Computed values

## AlBNAs (space group P3m1)
PET-MAD-S 1.6 (machine-learned potential) results
mean atomic volume: 13.1 A^3/atom

## silver chromium thiophosphate (space group P2/c), uniaxially strained by -2.4% along [001]
HSE06 hybrid DFT results
remark: not the ground state
magnetic moment per atom: 0.30 μ_B/atom

## Ti3STe5 (space group P3m1), +3% biaxial strain in the (0001) plane, other dimensions held
HSE06+D3(BJ) results
near-Fermi-level density of states (DOS, window half-width ≈ 0.2 eV): 0.212 states/eV per atom

## TiVB₂ (space group Amm2)
HSE06 hybrid DFT results
near-Fermi-level density of states (DOS, window half-width ≈ 0.2 eV): 0.330 states/eV per atom
avg. Fermi velocity vF: 5.236 10⁵ m/s

## PdLi₄ (space group Immm)
r2SCAN meta-GGA results
mass density: 2.768 g/cc
⟨dNN⟩: 2.569 angstrom
lattice constant a: 2.880 angstrom
length of lattice vector b: 3.858 angstrom
c-axis length: 14.49 angstrom
Li-site bond length averaged over the 12 nearest neighbours: 2.872 angstrom

## IrAu5 (space group C2/m)
LAK results
near-Fermi-level density of states (DOS, window half-width ≈ 0.2 eV): 0.346 states/eV per atom
spin polarization near the Fermi level: -6.04 %
maximum spin magnetic moment on a single atom: 0.903 Bohr magnetons

## Ta₂Al₃ (space group I4/mmm)
r2SCAN meta-GGA results
E_form: -0.17 eV atom⁻¹
experimental value: Ta2Al3 (phase not stated): formation enthalpy -94.6 kJ/mol, or -0.196 eV/atom (298 K, Knudsen effusion mass spectrometry)

## MgSn₃O₄ (space group I4mm)
r2SCAN+D3(BJ) results
me*: 0.33 m_e

## Bi3SbSeTe5 (space group Pm), +1% biaxial strain in the (001) plane, other dimensions held
HSE06+D3 results
computed E_gap: 0.59 eV

## K₃MoS₄ (space group I4̄3m)
LAK results
remark: doubtful: it includes the strain energy of another functional's geometry
E_form: -1.24 eV atom⁻¹

## Pt3Ag5 (space group Cmmm)
PET-MAD-S 1.6 (machine-learned potential) results
mean atomic volume: 16.4 A^3/atom

## SnGe₈C (space group R3m)
MACE-MPA-0 (machine-learned potential) results
remark: without LO-TO splitting
maximum zone-center phonon frequency (no LO-TO splitting): 462 cm⁻¹

## cubic perovskite calcium manganate
r2SCAN+rVV10 results
remark: not the ground state
mean atomic volume: 10.3 A^3/atom

## KRhSe2 (space group R-3m), +1% uniaxial strain along [0001]
HSE06 hybrid DFT results
lattice constant a: 3.821 angstrom
c-axis length: 21.72 angstrom
mass density: 5.442 g/cc
⟨dNN⟩: 2.705 angstrom
shortest Se–X distance (X in the first shell): 2.518 angstrom
maximum first-shell Se–neighbour separation r_max: 2.518 angstrom

## dicesium uranyl tetrachloride (space group C2/m), +3% (010) biaxial strain
DFT (PBEsol) results
E_strained − E_unstrained: 3.763 meV per atom
avg. in-plane stress (+ = tension): 0.667 GPa

## sulphur dioxide (space group Fm3̄m)
rev-vdW-DF2 results
mean atomic volume: 9.8 A^3/atom
experimental value: SO2 (Aea2): volume 18.45 Å³/atom (143 K, diffraction)

## Al6As5Sb (space group Pm)
MACE-MPA-0+D3(BJ) (machine-learned potential) results
bulk modulus K: 83 GPa

## CuAlS2 (space group Cm)
r2SCAN meta-GGA results
computed E_gap: 0.23 eV
experimental value: CuAlS2 (I-42d): band gap 3.5 eV (optical absorption and thermoreflectance)

## SnGeCSi₅ (space group P222), uniaxially strained by +1.5% along [001]
r2SCAN meta-GGA results
mean atomic volume: 19.1 A^3/atom

## SnGe3O8 (space group C2/m)
r2SCAN meta-GGA results
lattice constant a: 8.955 angstrom
length of lattice vector b: 5.940 angstrom
c-axis length: 4.515 angstrom
mass density: 6.426 g/cc
⟨dNN⟩: 1.903 angstrom
conventional unit cell angle β: 90.81 deg

## Ti₂PtNiGe₂ (space group R3m)
r2SCAN meta-GGA results
bulk modulus K: 162 GPa

## La2Ru2CPb2 (space group C2/m), at 1 GPa
DFT (PBEsol) results
near-Fermi-level density of states (DOS, window half-width ≈ 0.2 eV): 0.576 states/eV per atom

## Sb₂SO₆ (space group Ccce)
Hartree-Fock results
median optical transition energy: 14.58 eV

## NbS (space group P-6m2), +2% biaxial strain in the (10-10) plane
BEEF-vdW results
near-Fermi-level density of states (DOS, window half-width ≈ 0.2 eV): 0.683 states/eV per atom
avg. Fermi velocity vF: 5.356 10⁵ m/s
E_strained − E_unstrained: 12.61 meV per atom
avg. in-plane stress (+ = tension): 6.380 GPa

## CdI2-type silicon disulfide
DFT-LDA results
computed E_gap: 1.19 eV

## Ge6H22N2O6P2 (space group P21/c)
vdW-DF-C09 results
remark: doubtful
harmonic mean of the directional hole effective masses: 3.640 m_e

## RbNaZnS2 (space group C2/c)
r2SCAN meta-GGA results
E_form: -1.22 eV atom⁻¹

## PbCdTeSe (space group P4/mmm)
PET-OMat-S (machine-learned potential) results
remark: without LO-TO splitting
maximum zone-center phonon frequency (no LO-TO splitting): 109 cm⁻¹

## C₈H₈BrNSe₂ (space group P2₁)
rVV10 results
me*: 2.11 m_e

## In2Ti2O7 (space group C2/m)
HSE06 hybrid DFT results
mean atomic volume: 13.7 A^3/atom

## In2SeS (space group P2/m)
PET-MAD-S 1.6 (machine-learned potential) results
remark: doubtful: it relaxed to a cell whose proportions differ from the given one's by over 8%
bulk modulus K: 30 GPa

## Ge₂MnTe₄ (space group R3̄m), +0.5% (0001) biaxial strain
r2SCAN+rVV10 results
remark: doubtful
E_strained − E_unstrained: 0.338 meV per atom